Calculated properties

ZnIn2O4 [Cmcm] by HISS → calculated smallest direct gap 3.636 eV
CuO [F-43m], +2.4% uniaxial strain along [110], other dimensions held by HISS (remark: doubtful: the cells may differ in a second way, such as a distortion that only some of them made, so their differences needn't come from the stated change; without LO-TO splitting) → top optical phonon 293 cm⁻¹ [observed: unstrained CuO (monoclinic (tenorite), C2/c): highest zone-centre phonon 625 cm⁻¹ (powder, 300 K, Raman spectroscopy)]
rhombohedral Al2 Mg1 O6 Sn1 [R3], biaxially strained by +1.5% in the (0001) plane, cell otherwise fixed by DFT-LDA → energy relative to the unstrained cell 6.894 meV/atom, mean in-plane stress, positive in tension 7.506 GPa
hexagonal Al1 C4 Mo6 Ru1 [P-6m2] by GGA-PBEsol → bulk modulus 270 GPa
orthorhombic Al1 Cu2 Ta1 [Cmmm] by HSEsol+SOC → density of states within about 0.4 eV of the Fermi level 0.387 states/eV per atom
monoclinic K1 Rb1 Sn1 Zn1 [P2$_{1}$/m], +1.2% equibiaxial strain in (001) by r²SCAN → volume 38 Å³ per atom
Cd4SSe2Te [P-4m2] by HSE → calculated band gap 1.3 eV
rhombohedral Al3 Pt1 [R-3m] by HSE → density of states within about 0.2 eV of the Fermi level 0.198 states/eV per atom, mean Fermi velocity 8.285 10⁵ m/s
CuInSiSe4 [I-4] by GGA-PBEsol (remark: doubtful) → static permittivity 12
orthorhombic Na2 Rb2 Se4 Ti1 [C222] by r2SCAN+D3(BJ) → mean electronic relative permittivity 3.599, long-wavelength refractive index (mean over directions) 1.897
monoclinic Al1 Sc2 Zn3 [Cm] by SG4 → energy of formation -0.4 eV per atom
trigonal Ba1 Cd1 O2 [P3$_{1}$21] by CAM-B3LYP → volume 20 Å³ per atom [observed: Ba1 Cd1 O2 (Pnma): volume 16.86 Å³/atom (diffraction)]
orthorhombic F1 H1 O1 Zn1 [Pnma], strained +4.5% in shear between [100] and [010] by HSE06+BSE → refractive index at 589 nm with excitons 1.723
tetragonal Au1 Mg3 Zn2 [P4/mmm] by vdW-DF3-opt2 → density of states within about 0.2 eV of the Fermi level 0.300 states/eV per atom
rhombohedral Ag2 Li2 P2 Sr1 [R-3m], cell parameters taken from Na$_{2}$Li$_{2}$SrP$_{2}$ by revPBE0 → calculated smallest direct gap 1.329 eV
tetragonal Ba1 Ga4 Ge3 [P4/mmm] by GGA-PBEsol → resistivity at 300 K 17 μΩ cm
tetragonal Ba1 In3 Mg1 [I-4m2], -1% equibiaxial strain in (001) by r²SCAN (remark: without LO-TO splitting) → top optical phonon 197 cm⁻¹
hexagonal B1 Bi1 Ca3 O3 [P6$_{3}$/mmc] by r²SCAN (remark: without LO-TO splitting) → top optical phonon 1267 cm⁻¹
trigonal Hg4 S3 Se3 Zn2 [P3m1] by HISS → calculated smallest direct gap 0.816 eV
rhombohedral N3 V1 W2 [R32] by DFT-LDA → density of states within about 0.2 eV of the Fermi level 0.496 states/eV per atom
triclinic Br3 Cd1 Cl3 K1 Sb1 [P1] by PET-OMAD-S (machine-learned potential) → transverse speed of sound in a polycrystal 1.153 km/s, elastic Debye temperature 120.7 K
tetragonal Be2 Mg1 Se4 Zn1 [I-4] by DFT-LDA → hole mass (harmonic mean over directions) 0.365 m_e, shear modulus (Hill average) 33.96 GPa, Young's modulus (Hill average) 87.85 GPa, highest zone-centre vibration of the computed cell 527.9 cm⁻¹, energy of mixing from MgBeSe2 and ZnBeSe2 in the I-42d structure 7.321 meV/atom, Poisson's ratio (Hill average) 0.294
cubic O6 Ru1 Sr2 Ti1 [Fm-3m] by PBEsol+DMFT → largest lasting moment of a d shell in the paramagnet 1.524 μB, largest instantaneous moment of a d shell 1.974 μB
Ag2CuSiTe4 [I-42m] by MACE-MPA-0 (machine-learned potential) → bulk modulus 40 GPa